{"formula": "RbFeCl₃", "sg": "P6₃/mmc", "xc": "r2SCAN+rVV10", "mean atomic volume [A^3/atom]": 24.7}
{"formula": "GaAlP₂", "sg": "P3m1", "case": "(112̄0) surface, film thickness 9.7 Å", "xc": "GGA-PBEsol", "conduction band minimum below the vacuum level [eV]": 3.96}
{"formula": "YBi₂O₄Br", "sg": "P4/mmm", "case": "iodine at the bromine position, 1-in-4 replacement", "xc": "GGA-PBE", "calculated widest DOS gap near the Fermi level E_F [eV]": 1.308, "calculated HOMO-LUMO energy gap ΔE_HL [eV]": 1.308}
{"formula": "dibismuth tritelluride", "sg": "R3̄m", "case": "sheet, 1-layer slab", "xc": "r2SCAN+D4", "ionisation energy [eV]": 5.58, "measured": "Bi2Te3 (R-3m): ionisation energy 5.3 eV (photoemission threshold)"}
{"formula": "Mg₄S₃Te", "sg": "P3m1", "case": "(112̄0) surface, film thickness 4.2 Å", "xc": "GGA-PBEsol", "ionisation energy [eV]": 5.83}
{"formula": "CdCl2", "sg": "R-3m", "case": "sheet, 2 layers", "xc": "r2SCAN+D3(BJ)", "calculated electronic band gap [eV]": 4.49, "measured": "bulk CdCl2 (R-3m): band gap 6.4 eV (single crystal, near-normal-incidence reflectance)"}
{"formula": "WMoSe₄", "sg": "Cc", "case": "sheet, layer count 2", "xc": "DFT-LDA", "remark": "doubtful", "ionisation energy [eV]": 5.27}
{"formula": "Mg2GeSiN4", "sg": "P21", "xc": "GLLB-SC", "calculated electronic band gap [eV]": 5.51}
{"formula": "CoFe", "sg": "Pm-3m", "xc": "DFT-LDA", "remark": "doubtful: it includes the strain energy of another functional's geometry", "E_form [eV atom⁻¹]": 0.02}
{"formula": "zinc-blende GaN", "sg": "F-43m", "case": "(110) surface, 11.3 Å film", "xc": "GGA-PBEsol", "ionisation energy [eV]": 5.82, "measured": "GaN (P63mc): ionisation energy 7.5 eV (p-type; sum of electron affinity and band gap)"}
{"formula": "In₂GaAs₃", "sg": "I4̄m2", "case": "(100) surface, film thickness 6.3 Å", "xc": "GGA-PBE", "remark": "doubtful: it includes the strain energy of another functional's geometry", "surface energy σ [J/m2]": 0.50}
{"formula": "MgZn₄O₅", "sg": "I4̄", "case": "(100) surface, film thickness 7.2 Å", "xc": "r²SCAN", "ionisation energy [eV]": 6.20}
{"formula": "BaSr₃Si₄N₈", "sg": "Cm", "xc": "PET-MAD-S 1.6 (machine-learned potential)", "E_form [eV atom⁻¹]": -1.41}
{"formula": "Bi₄S₃Se₃", "sg": "C2/m", "case": "sheet, layer count 2", "xc": "HSE06@PBE", "conduction band minimum below the vacuum level [eV]": 5.00}
{"formula": "GaBi₂SbTe₆", "case": "sheet", "xc": "GGA-PBE", "ionisation energy [eV]": 5.09}
{"formula": "In7P5As2", "sg": "Cm", "case": "neutral P-on-As antisite, 28-atom cell", "xc": "GGA-PBEsol", "average outward displacement of the defect's nearest neighbors [Å]": -0.064, "greatest distance moved by any host atom [Å]": 0.078}
{"formula": "In₂GaAlN₄", "sg": "P3m1", "case": "neutral aluminum-on-gallium antisite, periodic cell with 32 atoms", "xc": "PBE0", "calculated widest DOS gap near the Fermi level E_F [eV]": 2.416, "calculated HOMO-LUMO energy gap ΔE_HL [eV]": 2.416}
{"formula": "Sc₄GaN₅", "sg": "C2/m", "case": "(110) surface, film thickness 5.9 Å", "xc": "GGA-PBE", "remark": "doubtful: it includes the strain energy of another functional's geometry", "surface energy σ [J/m2]": 2.48}
{"formula": "V", "case": "(110) film, about 11 Å thick", "xc": "GGA-PBE", "DOS within ~0.2 eV of E_F [states/eV per atom]": 1.714}
{"formula": "Ga₂Al₂As₃Sb", "sg": "R3m", "case": "neutral missing arsenic atom (site 3 of 3), 32-atom cell, chemical potentials of the pure elements", "xc": "r²SCAN", "remark": "doubtful: it includes the strain energy of another functional's geometry", "ΔE_f [eV]": 3.63}
{"formula": "HfZrSnS6", "case": "sheet", "xc": "GGA-PBE", "mean in-plane stiffness (2D Young's modulus) [N/m]": 62.17}
{"formula": "AlCu", "case": "(001) film, thickness: approx. 13 Å, indexing: ordered cell, substitution: Ag for outermost Cu", "xc": "DFT-LDA", "DOS within ~0.2 eV of E_F [states/eV per atom]": 0.306}
{"formula": "VAlO₃", "sg": "R3̄", "xc": "AM05", "largest local magnetic moment (spin contribution) [Bohr magnetons]": 1.806}
{"formula": "fluorite-type platinum dialuminide", "case": "(110) surface, film thickness 8.3 Å", "xc": "r²SCAN", "surface energy σ [J/m2]": 1.48}